Simulation summary

Compound & lab value & Method & Unit-cell edge length a [Å] & Unit-cell parameter b [Å] & Lattice constant c [Å] & Crystallographic angle β [deg] \\
\hline
NaVSi₂O₆ pyroxene & a = 9.634, b = 8.741, c = 5.296 Å (on the paper's own axes) & HSEsol & 9.592 & 8.647 & 5.269 & 106.75 \\